DFT results

Q: What does HSE06 give for PbNa<sub>2</sub>Se<sub>2</sub> in P-3m1?
A: The volume is 27.4 Å³/atom.

Q: What does optB88-vdW give for WNiO<sub>4</sub> in P2/c ((010) in-plane biaxial strain of +1.5%, no out-of-plane cell relaxation) (remark: not the ground state)?
A: The magnetic moment is 0.33 μB/atom.

Task: estimate the PBEsol result for Ta<sub>2</sub>InLuO<sub>8</sub> in Cm.
Answer: lowest optical phonon at the zone centre (negative if imaginary) 58.90 cm⁻¹, mean electronic relative permittivity 4.223 and long-wavelength refractive index (mean over directions) 2.055

Q: What does PET-MAD-S 1.6 (machine-learned potential) give for ordered Mg<sub>0.2</sub>Cd<sub>0.2</sub>Zn<sub>0.6</sub>O in Imm2?
A: The bulk modulus is 133 GPa.

Task: estimate the evGW0@r2SCAN result for YRb<sub>2</sub>SbTe<sub>4</sub> in P2/m.
Answer: calculated smallest direct gap 2.054 eV

Q: What does PBEsol give for BaRhO6I in P312 (+4.5% shear strain between [11-20] and [0001])?
A: The energy relative to the unstrained cell is 3.142 meV/atom and the shear stress is 1.415 GPa.

Task: estimate the r2SCAN result for Sc2CrAuC in P4/mmm (at 4 GPa).
Answer: density of states within about 0.2 eV of the Fermi level 0.388 states/eV per atom, spin polarisation near the Fermi level 26.51 % and largest spin moment on one atom 2.315 μB

Q: What does r2SCAN+SOC give for ordered In<sub>0.5</sub>Ga<sub>0.5</sub>Y<sub>2</sub>As<sub>3</sub> in Cm (remark: doubtful: it includes the strain energy of another functional's geometry)?
A: The formation energy is -1.03 eV/atom.

Task: estimate the PET-MAD-S 1.6 (machine-learned potential) result for Ga2AsTe in R-3m.
Answer: lowest optical phonon at the zone centre (negative if imaginary) 61.25 cm⁻¹

Q: What does HISS give for SnNi<sub>2</sub>Ta<sub>2</sub> in Cmmm?
A: The lowest optical phonon at the zone centre (negative if imaginary) is 75.31 cm⁻¹.

Task: estimate the r2SCAN result for Mg<sub>2</sub>SiO<sub>4</sub> in P-3m1 ((0001) plane strained biaxially by +3%).
Answer: static dielectric constant 10.0
When unstrained Mg2SiO4 (olivine, Pnma) is measured, the static permittivity is 6.

Task: estimate the r2SCAN result for AlCdAuTe<sub>3</sub> in Cm.
Answer: volume 31.8 Å³/atom

Q: What does rVV10 give for ordered Hf<sub>0.2</sub>Ti<sub>0.8</sub>S<sub>0.8</sub>Se<sub>1.2</sub> in P3m1 (uniaxial strain ∥ [1-100]: -1.2%)?
A: The volume is 21.8 Å³/atom.

Q: What does HSE12s give for MoTaSSe<sub>3</sub> in P3m1?
A: The calculated band gap is 0.00 eV.

Q: What does r2SCAN give for BaS in P63/mmc?
A: The formation energy is -2.37 eV/atom.
Experiment gives BaS (Fm-3m) a formation enthalpy of -460 kJ/mol (298 K).

Task: estimate the r2SCAN result for AlMo<sub>4</sub>MgC<sub>2</sub> in P-6m2.
Answer: density of states within about 0.2 eV of the Fermi level 0.519 states/eV per atom

Q: What does HSE06 give for BiCa<sub>4</sub>TeSBr in I-4m2?
A: The formation energy is -1.71 eV/atom.

Q: What does DD-PBE0 give for high-pressure clinoenstatite (MgSiO3) in C2/c (at 2 GPa)?
A: The calculated band gap is 8.63 eV.
Measurements on MgSiO3 (enstatite, Pbca) at ambient pressure find a band gap of 8.8 eV (300 K, normal-incidence specular reflectance).

Task: estimate the HSE06 result for InScSb<sub>2</sub>Te<sub>6</sub> in Imm2 (remark: doubtful: it relaxed to a cell whose proportions differ from the given one's by over 8%).
Answer: formation energy -0.34 eV/atom

Task: estimate the r2SCAN+SOC result for Zr<sub>2</sub>Hf<sub>2</sub>CN in Cmmm.
Answer: formation energy -1.07 eV/atom

Task: estimate the r2SCAN result for In in I4/mmm (uniaxial strain ∥ [001]: -1%).
Answer: calculated band gap 0.00 eV
In experiments on unstrained In (I4/mmm), the band gap is 0 eV (a metal, no gap).

Q: What does PBEsol give for Ru<sub>2</sub>Ta<sub>2</sub>CN in Pm?
A: The formation energy is -0.25 eV/atom.

Task: estimate the HSEsol result for Al<sub>2</sub>ZnPdSr in I4mm.
Answer: elastic constant C33 105.4 GPa, elastic constant C44 39.42 GPa, Poisson's ratio (Hill average) 0.299, longitudinal speed of sound in a polycrystal 4.659 km/s, transverse speed of sound in a polycrystal 2.494 km/s and elastic Debye temperature 304.8 K

Q: What does MACE-MPA-0 (machine-learned potential) give for B19 TiNi in Pmma?
A: The volume is 13.5 Å³/atom.
In experiments on TiNi (P21/m), the volume is 13.73 Å³/atom (diffraction).